First-principles data

- PbSn3Se2Te2 in I4/mmm: DFT (LDA) V/N 28.3 Å³/atom
- Sc3AlIn2N6 (scandium aluminum indium nitride) in C2/m: DFT (LDA) mean distance d_avg of the 6 nearest atoms from the Al site 2.128 Å
- Pr2Co12P7 (praseodymium cobalt phosphide) in P-6: DFT-PBE V/N 12.4 Å³/atom
- ordered Hf0.25Ti0.75Si0.5Ge0.5 in Pmm2: PET-OMAD-S (machine-learned potential) (remark: without LO-TO splitting) highest Γ-point phonon frequency 353 1/cm
- NaCsHI in P4mm: SevenNet-l3i5+D3(BJ) (machine-learned potential) V/N 35.6 Å³/atom
- YSc2In3N6 in Imm2: PET-OMAD-S (machine-learned potential) V/N 12.4 Å³/atom
- In6As5Sb in P3m1: PET-OMat-S (machine-learned potential) enthalpy of formation -0.20 eV/atom
- rutile molybdenum dioxide in P42/mnm, ε_[001] = +2.4%, uniaxial: DFT-PBE net spin moment 0.67 μ_B/atom
- ordered Si0.5Ge0.25Sn0.25 in Cm: DFT-PBEsol V/N 23.7 Å³/atom
- MgCoTi2O6 (magnesium cobalt titanium oxide) in R3: PET-OMat-S (machine-learned potential) c44 63.16 GPa, polycrystalline Poisson's ratio ν (Hill average) 0.306, polycrystalline P-wave velocity 7.769 km/s, speed of sound (shear waves, polycrystal) 4.104 km/s, θ_D^el 622.5 K
- ordered Mg0.25Zn0.75O in P3m1, (0001)-plane biaxial strain: -1.6%: DFT-PBEsol theoretical direct band gap 1.091 eV; vs measured: Mg0.25Zn0.75O (alloy, P63mc): band gap 3.83 eV (film, optical absorption)
- InAlS3 (indium aluminum sulfide) in R3c, (0001)-plane biaxial strain: -1%: DFT-PBEsol effective mass of electrons 0.15 m_0
- GeSSe in P3m1: PBE+D3(BJ) crystal density 4.892 g cm⁻³, average nearest-neighbor distance 2.480 Å, unit cell dimension a 3.507 Å, c 5.854 Å, mean distance d_avg of the 6 nearest atoms from the Ge site 2.495 Å; vs measured: GeSSe (β): density 3.6 g/cm³ (phase obtained by shock compression)
- LiAsBr4 in C2/m: PBEsol+D3 polycrystalline shear modulus in the Voigt-Reuss-Hill approximation 14.01 GPa, VRH-averaged elastic modulus E 35.36 GPa, polycrystalline Poisson's ratio ν (Hill average) 0.262
- CuAlO2 (cuprous aluminate) in I-42d: rSCAN (remark: doubtful) near-Fermi-level density of states (DOS, window half-width ≈ 0.2 eV) 0.063 states/eV per atom
- Bi2RuFeO6 (bismuth ruthenium iron oxide) in R3, (0001)-plane biaxial strain: -1.5%: DFT-PBE (remark: doubtful) spin polarisation near the Fermi level 32.20 %
- La2Na2Si3O10 in I4/mmm, (001)-plane biaxial strain: -0.8%: DFT-r2SCAN effective mass of electrons 1.18 m_0
- ordered Hf0.2Ti0.8Se2 in P-3m1, (0001) biaxial strain, ε_∥ = +2.4%, ε_⊥ = 0: SCAN near-Fermi-level density of states (DOS, window half-width ≈ 0.4 eV) 0.211 states/eV per atom
- ordered CuIn0.5Ga0.5O2 in P2/m, ε_[100] = -2%, uniaxial: DFT-r2SCAN (remark: doubtful) harmonic average of the effective mass of holes over crystal directions 1.096 m_0
- ordered In0.5Al0.5As0.25Sb0.75 in R3m: PET-OMAD-S (machine-learned potential) (remark: without LO-TO splitting) highest Γ-point phonon frequency 338 1/cm
- ordered Ba0.5Sr0.5ZrO3 in Pmm2, ε_[001] = -3%, uniaxial: MACE-MPA-0 (machine-learned potential) V/N 14.9 Å³/atom
- AlInBN3 in P3m1: PET-OMat-S (machine-learned potential) lowest zone-center optical phonon frequency (negative if imaginary) -62.42 1/cm
- ordered In0.8Ga0.2Sb in R3m: PET-OMat-S (machine-learned potential) (remark: without LO-TO splitting) highest Γ-point phonon frequency 191 1/cm
- MoNbCN in R3m: DFT-PBE V/N 10.9 Å³/atom
- Ti3C2Sn MAX phase in P63/mmc: DFT-r2SCAN V/N 13.3 Å³/atom
- ZrTaN2 (zirconium tantalum nitride) in P-3m1: PET-OMat-S (machine-learned potential) V/N 11.8 Å³/atom
- SrZn2As2 in P-3m1: DFT (LDA) enthalpy of formation -0.67 eV/atom
- SrPbTi2O6 in Pmm2, -0.75% biaxial strain in the (010) plane: DFT-PBEsol strain energy per atom 1.191 meV per atom, mean biaxial stress (tension positive) -1.869 GPa
- ordered TiSi0.5Ge0.5 in P2/m, (001)-plane biaxial strain: +3%: DFT-PBEsol V/N 15.4 Å³/atom
- HfMoSi4 (hafnium molybdenum silicide) in F222: r2SCAN+rVV10 theoretical VBM–CBM gap 0.00 eV
- ordered Na0.5Li0.5NbO3 in R3: DFT-PBE harmonic average of the effective mass of holes over crystal directions 2.899 m_0
- intermetallic Ag5CuSn2 in Pm: PET-MAD-S 1.6 (machine-learned potential) V/N 18.1 Å³/atom